{"compound": "alpha-Ga2O3", "space_group": "R-3c", "system": "(0001) surface, 4.5 Å film", "method": "HSE06@PBE", "ionization potential [eV]": 7.47}
{"compound": "cubic diamond (C)", "system": "(111) surface, 10.3-Å-thick slab passivated with hydrogen", "method": "r2SCAN", "surface energy relative to the bulk and H2 molecules [J/m²]": -0.950}
{"compound": "pseudobrookite-type Ti2MgO5", "method": "MACE-MPA-0 (machine-learned potential)", "formation energy [eV/atom]": -3.16, "lab value": "formation enthalpy = -2509.3 kJ/mol (298 K, solution calorimetry)"}
{"compound": "TiWO4(100) surface", "space_group": "No. 51", "system": "5.9 Å thick", "method": "SevenNet-l3i5 (machine-learned potential)", "surface energy [J/m2]": 0.63}
{"compound": "NaK2Cl3", "space_group": "No. 164", "system": "Se-on-Cl substitution (SeCl) (next to 6 K), biaxially strained by +1.5% in the (0001) plane ({111} in cubic notation), 8.33% replaced by selenium", "method": "BLYP", "net spin moment of the cell [μB]": 1, "largest spin moment on one atom [μB]": 0.693}
{"compound": "NbN", "space_group": "I41md", "system": "(110) surface, 17.5 Å film", "method": "r2SCAN", "ionization potential [eV]": 2.87}
{"compound": "Ga5P2As3", "space_group": "Cm", "system": "neutral Ga-on-P antisite, 30-atom cell, from the pure elements", "method": "LDA", "remark": "doubtful: it includes the strain energy of another functional's geometry", "formation energy [eV]": 2.06}
{"compound": "rock salt ScP", "system": "neutral Sc self-interstitial (Sc_{i}), supercell of 32 atoms, under phosphorus-rich conditions", "method": "PBEsol", "formation energy [eV]": 6.43}
{"compound": "3C-SiC", "space_group": "F-43m", "system": "(110) surface, 7.7 Å film, hydrogen-capped", "method": "HSE06", "computed band gap [eV]": 3.03, "lab value": "bulk SiC (3C, F-43m): band gap = 2.2 eV (bulk)"}
{"compound": "BiSbSTe2", "space_group": "No. 8", "method": "r2SCAN", "density [g/cm³]": 6.229, "mean distance to the nearest neighbour [Å]": 2.824, "lattice constant a [Å]": 21.31, "lattice constant b [Å]": 4.238, "lattice constant c [Å]": 7.381, "β of the conventional cell [°]": 98.68}
{"compound": "ZrHfN2", "space_group": "No. 123", "system": "Mo-on-Hf substitution (MoHf), substituted fraction x = 1/8", "method": "PET-OMAD-S (machine-learned potential)", "substitution energy [eV]": 3.44}
{"compound": "η-Ta2N3(001) surface", "system": "8.1 Å thick", "method": "PBEsol", "surface energy [J/m2]": 2.95}
{"compound": "Mg4SSe3(11-20) surface", "space_group": "No. 187", "system": "11.1 Å thick", "method": "LDA", "remark": "doubtful: it includes the strain energy of another functional's geometry", "surface energy [J/m2]": 0.55}
{"compound": "MoWSe3Te", "space_group": "No. 156", "system": "neutral missing Mo atom (VMo) (next to 3 Se and 3 Te), simulation box of 36 atoms", "method": "PBE+D3(BJ)", "remark": "doubtful", "net spin moment of the cell [μB]": 0.259, "largest spin moment on one atom [μB]": 0.033}
{"compound": "CuZr", "space_group": "Pm-3m", "method": "PBEsol", "lattice constant a [Å]": 3.226, "density [g/cm³]": 7.654, "mean distance to the nearest neighbour [Å]": 2.794, "mean distance from Zr to its 8 nearest neighbours [Å]": 2.794, "lab value": "a = 3.262 Å (experimental value quoted from Pearson's handbook); CuZr (amorphous): density = 7.3 g/cm³"}
{"compound": "BeK4PAs(11-20) surface", "space_group": "No. 160", "system": "8.5 Å thick", "method": "LDA", "remark": "doubtful: it includes the strain energy of another functional's geometry", "surface energy [J/m2]": 0.45}